Simulation summary

formula  space group  case  functional  remark  result  experimental value
Ti4Al2CN  P-3m1  Ga substituting for Al, 1 in 8  DFT-LDA  -  density of states within about 0.4 eV of the Fermi energy 0.432 states/eV per atom  -
Hg5S4Te  I-4m2  Bi substituting for Te, 1 in 5  GGA-PBEsol  -  a-axis length 4.231 Å; c-axis length 30.45 Å; average of the 4 shortest interatomic distances from the doping site 2.806 Å; volume change per atom 0.249 %  -
tetragonal Sr2ZnN2  I4/mmm, no. 139  -  optB88-vdW  -  atomic volume 19.3 Å³ per atom  volume 19.24 Å³/atom (diffraction)
GeSiN2O  Cm  -  GGA-PBEsol  -  mean bond length at the Si site for 4-fold coordination 1.715 Å  -
TlSe-type TlInTe2  -  -  GGA-PBE  -  modulus of rigidity (Hill average) 10.84 GPa; Young's modulus E in the Hill approximation 27.50 GPa; c11 29.19 GPa; c12 13.97 GPa; c13 11.00 GPa; c33 51.10 GPa  -
zinc-blende BP  F-43m  (110) surface, 12.8 Å film  HSE  -  calculated bandgap energy 1.20 eV  bulk BP (F-43m): band gap 2.0 eV (300 K)
orthorhombic CrTaO4  Cmmm, no. 65  substitutional Hf on the Ta site (Hf_Ta), substitution level 1/4  GGA-PBE  -  a-axis length 6.543 Å; b lattice parameter 6.615 Å; c-axis length 3.081 Å; average of the 6 shortest interatomic distances from the doping site 2.075 Å; volume change per atom 0.189 %  -
CsBiF6  R-3  (11-20) surface, 12.0 Å film  GGA-PBEsol  -  conduction band minimum below the vacuum level 6.31 eV  -
B1 MnO(0 0 1) surface  -  slab thickness = 6.7 Å  GGA-PBE  not the ground state  WF 3.13 eV  -
InGaAlN3  P21  (001) surface, 9.8 Å film  r²SCAN  -  surface energy 2.12 J/m²  -
cubic WAu3  Fm-3m, no. 225  -  GGA-PBE  doubtful  density of states within about 0.4 eV of the Fermi energy 0.888 states/eV per atom  -
PtAgIrAu3  P4mm  -  WC  -  density of states within about 0.4 eV of the Fermi energy 0.697 states/eV per atom  -
trigonal MgZn2O3  P3m1, no. 156  neutral missing Zn atom (v_Zn) (site 4 of 4), supercell of 36 atoms  vdW-DF-cx  doubtful: the moment doesn't fit the electron count, so bands are partly filled on this k-mesh  cell spin magnetic moment 1.834 μ_B; highest spin magnetic moment among all atomic sites 0.364 μ_B  -
orthorhombic TaNbW2Si8(0 1 0) surface  Cmm2, no. 35  slab thickness = 8.0 Å  PET-OMat-S (machine-learned potential)  -  surface energy 2.05 J/m²  -
tetragonal BiOCl  -  2D form, 3-layer slab  PBE+D3(BJ)  -  mean nearest-neighbor separation 2.574 Å; thickness d from the bottommost to the topmost atom 20.13 Å; average interlayer distance d 7.405 Å  -
γ-P3N5  -  -  r²SCAN  -  atomic volume 9.3 Å³ per atom  volume 9.25 Å³/atom (diffraction)
hexagonal TaNbN2  P-6, no. 174  -  PET-OMat-S (machine-learned potential)  -  atomic volume 11.7 Å³ per atom  -
rutile (TiO2)  -  (1 1 0) slab, slab thickness = 9.7 Å  r2SCAN+rVV10  -  calculated lowest direct band-gap energy E_dir 1.761 eV  bulk TiO2 (rutile, P42/mnm): smallest direct gap 3.2 eV
CaBi2  Cmcm  -  revPBE+D3(BJ)  -  atomic volume 29.4 Å³ per atom  volume 30.82 Å³/atom (diffraction)
tetragonal Ga2NAs  P-4m2, no. 115  neutral Ga on the As site (Ga_As), supercell of 32 atoms  DFT-LDA  doubtful  cell spin magnetic moment 0.000 μ_B  -
rhombohedral ZnCdSn2O6  R3, no. 146  substitutional In on the Sn site (In_Sn) (site 2 of 2), substitution level 1/8  GGA-PBEsol  -  energy of substitution 2.16 eV  -
SiO2  P1  N substituting for O (site 5 of 8), 12.5% N  PBE0@PBE  -  calculated largest eigenvalue gap in the neighborhood of the Fermi level 3.973 eV; calculated energy of the lowest unoccupied state relative to the highest occupied state 2.795 eV; cell spin magnetic moment 1 μ_B; highest spin magnetic moment among all atomic sites 0.278 μ_B  undoped SiO2 (amorphous, fused silica): band gap 9.0 eV (298 K)
rhombohedral MoSTe  R3m, no. 160  2D form, 1L  WC  doubtful  conduction band minimum below the vacuum level 3.41 eV  -
trigonal Cd3S2Se  P3m1, no. 156  neutral Cd on the Se site (Cd_Se), 24-atom supercell, elemental reference states  GGA-PBE  doubtful: it includes the strain energy of another functional's geometry  energy of formation 3.65 eV  -